Benchmark for Li2Sb (P-62c)

Density
- calculated, DFT-r2SCAN: 3.79 g/cm³
- measured: 3.79 g/cm³ (Mg2Ga type, directly measured density)

Volume
- calculated, DFT-r2SCAN: 19.83 Å³/atom
- measured: 19.83 Å³/atom (diffraction)

Lattice constant a
- calculated, DFT-r2SCAN: 7.911 Å
- measured: 7.946 Å (Mg2Ga type, X-ray diffraction)